## Ruddlesden–Popper Sr3Ti2O7 [I4/mmm], +0.75% biaxial strain in the (100) plane
HSE06 results
lattice parameter c: 20.47 Å
density: 5.016 g cm⁻³
mean nearest-neighbour distance: 2.115 Å
shortest Sr–neighbor distance in the first coordination shell: 2.522 Å
longest Sr bond length in the first coordination shell: 2.778 Å
lattice strain Δd/d0 of the (100) planes: -0.438 %
measured: unstrained Sr3Ti2O7 (Sr3Ti2O7 type, I4/mmm): a = 3.9, c = 20.38 Å

## B2Ni2Y [Fddd, No. 70], uniaxial strain ε = +2% along [001]
PET-MAD-S 1.6 (machine-learned potential) results
remark: doubtful: it relaxed to a cell whose proportions differ from the given one's by over 8%
atomic volume: 12 Å3/atom

## CdO2S2Sr2Zn [P3m1, No. 156]
HSEsol results
electron effective mass m*: 0.27 m0

## Ga4Ir3Ni [Im-3m, No. 229]
PBEsol results
ΔHf: -0.4 eV/atom

## Al2As3Ga [P3m1, No. 156], constrained to the GaAl2P3 lattice
PBEsol results
lowest zone-center optical phonon frequency (negative if imaginary): 44.40 cm-1
one-third of the trace of the high-frequency dielectric tensor: 9.975
zero-frequency electronic refractive index (directional average): 3.158

## CrNaS2 [P-3m1, No. 164]
WC results
net spin moment: 0.8 Bohr magnetons per atom

## ordered Mg0.75Cd0.25S [P-43m, No. 215]
AM05 results
calculated band gap: 2.7 eV

## Ag2Cs2HfS4 [C222, No. 21]
HSE06 results
atomic volume: 30 Å3/atom

## ordered SnSe0.75Te0.25 [Pm, No. 6], constrained to the Ge4Se3Te lattice
HSE06 results
calculated band gap: 0.0 eV

## CdMnTe2 [Cm], +1% biaxial strain in the (001) plane
LDA results
net spin moment: 0.0 Bohr magnetons per atom

## Ga5Al3Se7S [P3m1]
MACE-MPA-0+D3(BJ) (machine-learned potential) results
atomic volume: 24 Å3/atom

## C5H13N3O3 [P-1, No. 2], under biaxial strain of -2% in the (001) plane
r2SCAN+D3(BJ) results
a: 6.287 Å
b-axis length: 6.543 Å
lattice parameter c: 10.51 Å
density: 1.332 g cm⁻³
mean nearest-neighbour distance: 1.108 Å
shortest C–neighbor distance in the first coordination shell: 1.087 Å
measured: C5H13N3O3 (P-1): a = 6.439, b = 6.765, c = 10.527 Å (single crystal, 120 K, single-crystal X-ray diffraction, on the paper's own axes)

## Au2InSb [P4/mmm, No. 123]
rMS-RPBEl results
N(E) within ~0.2 eV of EF: 0.376 states/eV per atom
average band velocity magnitude at EF: 10.76 10⁵ m/s

## LaNbO4 [I4_1/amd, No. 141]
PBEsol results
Hill-averaged shear modulus GH: 35.02 GPa
modulus of elasticity (Hill average): 95.51 GPa
elastic stiffness coefficient c11: 200.5 GPa
elastic stiffness coefficient c12: 50.87 GPa
elastic stiffness coefficient c13: 76.50 GPa

## CSc2Sr4 [I4_1/amd, No. 141], external pressure of 3 GPa
r²SCAN results
atomic volume: 33 Å3/atom

## CdPd5Sb [P4/mmm, No. 123]
BEEF-vdW results
atomic volume: 18 Å3/atom